La3CrSbN3 in P6_3/m / r²SCAN+rVV10 / largest atomic moment 1.97 μB / magnetisation 0.00 T / lead of parallel spins over the best other order -193 meV per magnetic atom
copper molybdenum selenide Cu2MoSe4 in P-42m / r²SCAN+rVV10 / net moment 0.0 μB per atom
CoMnSe2 in I-42d / r2SCAN / volume 23 Å³ per atom
NaCuFe2O4 in P-3m1 / r²SCAN+U / volume 11 Å³ per atom
trigonal Bi2Ge2Te5 / HSE06 / calculated band gap 1.0 eV
rubidium calcium aluminum fluoride RbCaAlF6 in F-43m / r²SCAN0 / energy of formation -3.9 eV per atom
intermetallic LaIrSn in P-62m / r2SCAN / density 10.80 g/cm³ / energy above competing phases -57 meV/atom / cohesive energy 5.66 eV/atom / states at Fermi level 0.70 per eV per atom
vanadium antimonide VSb2 in I4/mcm / r2SCAN / volume 21 Å³ per atom [experiment: volume = 20.18 Å³/atom (293 K, diffraction)]
Na2OsO4 in P-62m / r2SCAN / energy of formation -1.5 eV per atom
Y4Ge2BrCl3 in R3m / r²SCAN with spin-orbit coupling / spin splitting at the valence edge in r2SCAN 0.000 meV / Rashba coefficient of the valence edge in r2SCAN 0.00 eV Å / spin splitting at the conduction edge in r2SCAN 0.000 meV / Rashba coefficient of the conduction edge in r2SCAN 0.02 eV Å / valley splitting of the valence edge in r2SCAN 0.000 meV
cesium gold arsenide CsAu2As in Pnma / r2SCAN / density 7.50 g/cm³ / energy above competing phases 92 meV/atom / cohesive energy 2.96 eV/atom / states at Fermi level 0.10 per eV per atom
barium rhodium niobium oxide Ba2RhNbO6 in Cmcm / r2SCAN / volume 13 Å³ per atom
zirconium manganese nitride Zr3MnN in Cmcm, NSP calculation / r²SCAN+rVV10 / energy of formation -0.8 eV per atom
cubic perovskite CaCoH3, double counting: following, kelvin: 600 / PBEsol+DMFT at 600 K / magnetic ions' share of the states at the poorer edge of the gap by DMFT, taken as 0 if there is no gap or a wide band sets it 0.0 %
strontium rhodium silicide SrRh2Si2 in I4/mmm / r2SCAN / net moment 0.0 μB per atom
potassium iron bromide KFeBr3 in Pnma / r²SCAN+U+rVV10 / calculated band gap 3.3 eV